Computed values

Q: What does HSE06 hybrid DFT give for a F<sub>O</sub> center in α-O<sub>6</sub>P<sub>2</sub>Zn (site 8f at 0.15 0.26 0.19)?
A: The transition level above valence band (+1/-1) is 4.93 eV and the transition level below conduction band (+1/-1) is 2.15 eV.

Q: What does r2SCAN with HSE06 band edges give for an Al<sub>Ti</sub> center in Hf<sub>7</sub>O<sub>16</sub>Ti (P1, #1)?
A: The emission width at 300 K (electron capture at charge 0) is 0.71 eV.

Task: estimate the DD-RSH-CAM result for F on Te's site in Y2O2Te (I4/mmm).
Answer: transition level above valence band (+1/0) 1.88 eV and transition level below conduction band (+1/0) 0.05 eV

Task: estimate the r2SCAN meta-GGA result for a dilute Sn solute in BaAu2 (P6/mmm) (remark: it replaces Au; with a chemical potential of -0.87 eV for the replaced atom).
Answer: heat of solution from its element -0.25 eV

Task: estimate the r2SCAN with HSE06 band edges result for a Na<sub>Ga</sub> center in GaNaO<sub>2</sub> (Pna2<sub>1</sub>, #33).
Answer: zero phonon line (electron capture at charge -1) 1.22 eV, relaxation energy (electron capture at charge -1) 0.96 eV, mean phonon energy (electron capture at charge -1) 53 meV, lower bound on the Huang Rhys factor (electron capture at charge -1) 17.9 and classical barrier to nonradiative capture (electron capture at charge -1) 0.02 eV

Task: estimate the r2SCAN with HSE06 band edges result for a Ga<sub>Be</sub> center in Al<sub>2</sub>BeN<sub>4</sub>Si (I-42m, #121).
Answer: transition level above valence band (+1/0) 4.62 eV and transition level below conduction band (+1/0) 0.07 eV

Q: What does HSE06 hybrid DFT give for an O<sub>i</sub> center in hexagonal La<sub>2</sub>O<sub>3</sub> (P-3m1, #164)?
A: The net spin moment (charge 0) is 0 μB and the net spin moment (charge -2) is 0 μB.

Task: estimate the r2SCAN meta-GGA result for the (110) AuCa<sub>5</sub>Pd<sub>2</sub> surface (I4/mcm, #140) (outermost layer a half-occupied layer of Pd, subsurface 2 Ca).
Answer: work function 2.91 eV

Q: What does r2SCAN+rVV10 with HSE06 band edges give for Te on Cd's site in MgCdTe2 (R3m) (in the growth that favours it most) (remark: further charges may be stable)?
A: The formation energy with Fermi level in mid gap is 1.73 eV.

Task: estimate the r2SCAN+rVV10 with HSE06 band edges result for a N<sub>Te</sub> center in kesterite Ag<sub>2</sub>SnTe<sub>4</sub>Zn (in the growth that favours it most).
Answer: formation energy with Fermi level at valence band top (charge 0) 3.66 eV and formation energy with Fermi level at valence band top (charge -1) 3.70 eV

In experiments on Pd13Te3 (Fd-3m), the volume is 15.88 Å³/atom (diffraction).
Task: estimate the r2SCAN meta-GGA result for Pd<sub>13</sub>Te<sub>3</sub> (Fd-3m, #227).
Answer: volume 16.3 Å³ per atom

Task: estimate the r2SCAN with HSE06 band edges result for a Cl<sub>O</sub> center in Li<sub>2</sub>Mg<sub>2</sub>NO<sub>9</sub>P<sub>3</sub> (P2<sub>1</sub>3, #198) (site 12b at 0.01 0.89 0.21).
Answer: emission width at 300 K (hole capture at charge -1) 0.88 eV

Task: estimate the HSE06 hybrid DFT result for a Bi<sub>i</sub> center in Bi<sub>2</sub>O<sub>9</sub>Si<sub>3</sub> (P6<sub>3</sub>/m, #176) (remark: further charges may be stable).
Answer: transition level above valence band (-1/-2) 4.72 eV and transition level below conduction band (-1/-2) 0.37 eV

Task: estimate the r2SCAN meta-GGA result for the (101) Ba<sub>2</sub>CaF<sub>2</sub>O<sub>2</sub> surface (I4/mmm, #139) (outermost layer a half-occupied layer of CaO, subsurface F).
Answer: filled surface states above valence top 0.14 eV, empty surface states below conduction bottom 0.40 eV and tensile surface stress averaged over directions 0.3 N/m

Task: estimate the r2SCAN with HSE06 band edges result for an Al<sub>Zn</sub> center in wurtzite-kesterite Cu<sub>2</sub>S<sub>4</sub>SiZn (in the growth that favours it most) (remark: further charges may be stable).
Answer: formation energy with Fermi level in mid gap 0.89 eV

Q: What does HSE06 hybrid DFT give for the (100) BaF<sub>5</sub>Sb surface (Pbcm, #57) (outermost layer 2 F, subsurface Sb, from the bulk band edges)?
A: The ionization potential is 7.91 eV.

Task: estimate the r2SCAN meta-GGA result for a random alloy of Ca<sub>x</sub>Cr<sub>1−x</sub>O (x = 0.75) (Fm-3m, #225).
Answer: mixing energy 23.4 meV/atom, interaction parameter 0.250 eV per shared site, net spin moment 0.00 μB/atom, density 3.77 g/cm³ and volume above Vegard's law 1.5 %

Task: estimate the r2SCAN with HSE06 band edges result for interstitial H in Bi3ScO6 (R-3).
Answer: transition level above valence band (+1/-1) 2.50 eV and transition level below conduction band (+1/-1) 0.96 eV

Task: estimate the HSE06 hybrid DFT result for F on O's site next to N on O's site in θ-Al2O3 (C2/m).
Answer: net spin moment (charge +2) 0 μB, net spin moment (charge +1) 1 μB, net spin moment (charge 0) 0 μB and net spin moment (charge -2) 0 μB

Q: What does r2SCAN+rVV10 with HSE06 band edges give for Dy on Cd's site in CdZnTe2 (Cm) (site 2a at 0 0 0, in the growth that favours it most) (remark: further charges may be stable)?
A: The formation energy with Fermi level at valence band top (charge +1) is 0.22 eV, the formation energy with Fermi level at valence band top (charge -1) is 3.83 eV and the formation energy with Fermi level at valence band top (charge -2) is 6.17 eV.

Q: What does r2SCAN meta-GGA give for the (11-1) F<sub>2</sub>MnO surface (P2<sub>1</sub>/c, #14) (outermost layer F, subsurface F and MnF)?
A: The surface energy is 0.29 J/m².

Q: What does r2SCAN meta-GGA give for the (001) monoclinic InO<sub>4</sub>V surface (C2/m, #12) (outermost layer 2 O, subsurface In, from the bulk band edges)?
A: The ionization potential is 7.70 eV.

Q: What does r2SCAN meta-GGA give for the (011) Cd<sub>2</sub>CuO<sub>8</sub>P<sub>2</sub> surface (P-1, #2) (outermost layer Cd, subsurface O, from the bulk band edges)?
A: The ionization potential is 6.38 eV.

Q: What does r2SCAN with HSE06 band edges give for a H<sub>i</sub> center in O<sub>3</sub>SrTi (Imma, #74) (remark: By its imaginary polar vibration the perfect crystal would distort at 0 K, and these numbers are for the undistorted form)?
A: The transition level above valence band (+1/0) is 3.38 eV and the transition level below conduction band (+1/0) is 0.00 eV.

Q: What does r2SCAN+rVV10 on a learned potential's paths give for calcium vacancy (V<sub>Ca</sub>) diffusion in anti-K2NiF4-type Bi<sub>2</sub>Ca<sub>4</sub>O (ion charge: 2, path: the easiest that leads in all three directions)?
A: The migration barrier in all three directions is 1.39 eV.

Q: What does HSE06 hybrid DFT give for the (B<sub>Al</sub> + N<sub>i</sub>) complex in AlN?
A: The binding energy (positive if they attract) (Fermi level at the valence band's top) is 1.64 eV, the binding energy (positive if they attract) (Fermi level at mid-gap) is 1.70 eV and the binding energy (positive if they attract) (between neutral defects) is 1.74 eV.

Q: What does HSE06 hybrid DFT give for the (Ge<sub>Y</sub> + N<sub>O</sub>) complex in cubic O<sub>3</sub>Y<sub>2</sub> (Ia-3, #206)?
A: The binding energy (positive if they attract) (Fermi level at mid-gap) is 1.36 eV and the binding energy (positive if they attract) (between neutral defects) is 3.16 eV.

Q: What does r2SCAN with HSE06 band edges give for a N<sub>O</sub> center in CdO<sub>4</sub>Zn<sub>3</sub> (Pmn2<sub>1</sub>, #31) (site 2a at 0 0.16 0.58)?
A: The transition level above valence band (0/-1) is 1.45 eV and the transition level below conduction band (0/-1) is 0.54 eV.

Q: What does r2SCAN+rVV10 give for the (001) H<sub>4</sub>O<sub>4</sub>P<sub>2</sub>Sr surface (C2/c, #15) (outermost layer HO, subsurface O)?
A: The surface energy is 0.39 J/m².

Q: What does r2SCAN meta-GGA give for a neutral In vacancy in CaInIrO6 (P-31c) (In-rich)?
A: The unrelaxed formation energy is 7.79 eV and the change of net moment is -2.9 μB.

Task: estimate the HSE06 hybrid DFT result for Fe migration by the interstitial mechanism in ZrSiO4 (zircon-type, charge 0, unpaired electrons: 2) (remark: this method missed its lab check).
Answer: migration barrier (along [0 0 1]) 0.33 eV

Task: estimate the r2SCAN with HSE06 band edges result for an Al<sub>i</sub> center in Al<sub>2</sub>Ca<sub>3</sub>P<sub>4</sub> (C2/c, #15).
Answer: transition level above valence band (+3/+2) 1.00 eV, transition level below conduction band (+3/+2) 0.93 eV, transition level above valence band (+2/+1) 1.31 eV, transition level below conduction band (+2/+1) 0.62 eV, transition level above valence band (+1/0) 1.53 eV and transition level below conduction band (+1/0) 0.40 eV